DFT results

compound & space group & system & experiment & theory & remark & result \\
\hline
ZnAsP & I212121 & - & - & HSE06 & - & average electron effective mass 0.23 m_0 \\
SnGe$_{2}$Si$_{7}$ & R3m & - & - & r2SCAN & - & E$_{form}$ 0.07 eV per atom \\
CaCu$_{4}$P$_{2}$ & R-3m & - & - & rMS-RPBEl & - & electronic DOS in a window of about ±0.2 eV centered on the Fermi energy 0.203 states/eV per atom \\
NbGaBr$_{6}$ & R-3 & - & - & PBEsol & - & B$_{0}$ 13 GPa \\
Ga$_{7}$As$_{6}$Sb & R3m & - & - & PET-OMAD-S+D3(BJ) (machine-learned potential) & - & B$_{0}$ 67 GPa \\
CsAsF$_{6}$ & R-3m & - & - & r2SCAN & - & volume per atom 17.4 Å³/atom \\
CsTbS2 & P63/mmc & - & - & HSE06 & - & calculated energy gap 2.93 eV \\
Na$_{2}$SnH$_{6}$ & Fm-3m & - & - & MGGAC & - & calculated smallest valence-to-conduction band gap at the same k-point 2.119 eV \\
GeTe & Cmcm & - & GeTe (Fm-3m): volume = 26.81 Å³/atom (diffraction) & vdW-DF-C09 & doubtful: it relaxed to a cell whose proportions differ from the given one's by over 8% & volume per atom 30.0 Å³/atom \\
scheelite ZrGeO$_{4}$ & - & -0.75% (001) biaxial strain & unstrained ZrGeO4 (I41/a): highest zone-centre phonon = 802 cm⁻¹ (powder, Raman spectroscopy) & r2SCAN & without LO-TO splitting & highest Γ-point phonon frequency 806 cm-1 \\
AgLa$_{2}$Y & P4/mmm & - & - & LDA & - & E$_{form}$ -0.04 eV per atom \\
CsKS & P4/nmm & - & - & PET-OMAD-S+D3(BJ) (machine-learned potential) & - & E$_{form}$ -1.24 eV per atom \\
Ti$_{2}$NbSn & Ama2 & in the Ti$_{2}$VSn lattice & - & PBEsol & - & calculated energy gap 0.00 eV \\
LiAgPb$_{2}$I$_{6}$ & R3 & - & - & SCAN & - & average electron effective mass 0.65 m_0 \\
ScAlN$_{2}$ & P3m1 & - & - & TASK & - & calculated energy gap 4.19 eV \\
Ga$_{2}$AlBP$_{4}$ & R3m & -2.25% (11-20) biaxial strain & - & GFN1-xTB (tight binding) & - & volume per atom 19.1 Å³/atom \\
Hg$_{2}$AuCu & P4/mmm & - & - & HSE06 & doubtful: the cell and its end members may not have kept one structure & ΔH$_{mix}$ relative to Au$_{3}$Cu (Pm-3m) and Hg$_{3}$Cu (Pm-3m) -26.72 meV atom⁻¹ \\
zinc-blende BeSe & F-43m & +1% biaxial strain in the (001) plane, other dimensions held & unstrained BeSe (F-43m): electronic permittivity = 6.1 & r2SCAN & - & lowest Γ-point phonon frequency excluding acoustic modes (imaginary reported as negative) 481.4 cm-1; mean high-frequency relative permittivity 5.548; polarization-averaged long-wavelength refractive index 2.355; n$_{e}$ − n$_{o}$ -0.008 \\
Zn$_{2}$CdHgS$_{3}$Se & Amm2 & +1.5% (100) biaxial strain & - & PET-OMat-S (machine-learned potential) & - & lowest Γ-point phonon frequency excluding acoustic modes (imaginary reported as negative) 31.81 cm-1 \\
BaAl$_{2}$SnO$_{6}$ & R-3 & - & - & PBEsol & - & mean high-frequency relative permittivity 3.231; polarization-averaged long-wavelength refractive index 1.798; n$_{e}$ − n$_{o}$ -0.045 \\
AlBAs$_{2}$ & P-4m2 & +0.5% (001) biaxial strain & - & AM05 & - & calculated smallest valence-to-conduction band gap at the same k-point 0.611 eV \\
zinc-blende BP & F-43m & [001] axis strained uniaxially by -2.4% & - & r2SCAN & - & ΔE vs. the undeformed cell 7.239 meV atom⁻¹; σ (uniaxial, tension positive) -8.108 GPa \\
In$_{5}$GaP$_{2}$Bi$_{4}$ & C2 & in the In$_{5}$GaAs$_{2}$Bi$_{4}$ lattice & - & PET-OMat-S (machine-learned potential) & - & lowest Γ-point phonon frequency excluding acoustic modes (imaginary reported as negative) 29.22 cm-1 \\
PdCuAsSe & P4/nmm & - & - & r2SCAN & - & mass density 6.104 g/cc; average nearest-neighbour interatomic distance 2.420 Å; cell parameter a 4.479 Å; c lattice constant 8.785 Å; ⟨d$_{NN}$⟩ (Se site, 4-fold coordination) 2.439 Å \\
Cr$_{6}$AlSi & P4/mmm & - & - & PBEsol & doubtful & transverse elastic wave velocity in the polycrystal 4.070 km/s; Debye temperature (elastic) 590.9 K \\
half-Heusler MgPtSb & - & -0.5% (110) biaxial strain & - & r2SCAN & - & volume per atom 20.7 Å³/atom \\
KAuICl & R3m & - & - & SevenNet-0 (machine-learned potential) & - & volume per atom 46.0 Å³/atom \\
AuSbS2 & Pm & - & - & rev-vdW-DF2 & without LO-TO splitting & highest Γ-point phonon frequency 351 cm-1 \\
Rb2AcYS4 & P2/m & - & - & r2SCAN & without LO-TO splitting & highest Γ-point phonon frequency 265 cm-1 \\
Mg$_{2}$Zn$_{4}$S$_{3}$Te$_{3}$ & P3m1 & - & - & PBEsol & without LO-TO splitting & highest Γ-point phonon frequency 379 cm-1 \\
Pb2SeTe & Pmm2 & +2.4% uniaxial strain along [010] & - & PBEsol & - & ΔE vs. the undeformed cell 6.234 meV atom⁻¹; σ (uniaxial, tension positive) 2.547 GPa \\
ZrNiSb & P6$_{3}$mc & - & - & r2SCAN & - & c-axis resistivity scaling figure of merit (ρ$_{0λ}$) 11.21 10⁻¹⁶ Ω m² \\